Co₃Cm₅NbO₁₃ (P2₁) by r2SCAN+U -> atomic volume 12.8 Å³ per atom
KSbTe (P2₁/m) by r2SCAN+rVV10 -> atomic volume 37.8 Å³ per atom
quicklime (Cmmm) by HSE06 -> atomic volume 15.3 Å³ per atom; vs lab value: CaO (Fm-3m): volume 13.91 Å³/atom (diffraction)
TlNbO₂F₂ (Pc) by r2SCAN -> atomic volume 15.7 Å³ per atom
Ta₂WSi₆ (I4/mmm) by r2SCAN+rVV10 -> atomic volume 14.0 Å³ per atom
Cs₂HgSiTe₄ (C2/c) by r2SCAN+rVV10 -> atomic volume 40.9 Å³ per atom
ZnSnSe3 (I-42d) by r2SCAN+rVV10 -> atomic volume 26.5 Å³ per atom
Zr₃SnO₈ (Pmmm) by HSE06 -> atomic volume 12.6 Å³ per atom
K₃NbO₄ (P2/c) by r2SCAN+rVV10 -> atomic volume 15.8 Å³ per atom
KSbSe₂ (Cc) by r2SCAN+rVV10 -> atomic volume 33.3 Å³ per atom; vs lab value: KSbSe2 (P-1): volume 30.48 Å³/atom (diffraction)
Cs₄Hg₃Cd₃Te₆S₂ (C2) by r2SCAN -> atomic volume 37.7 Å³ per atom
stannous bromide (P3̄m1) by r2SCAN -> atomic volume 35.9 Å³ per atom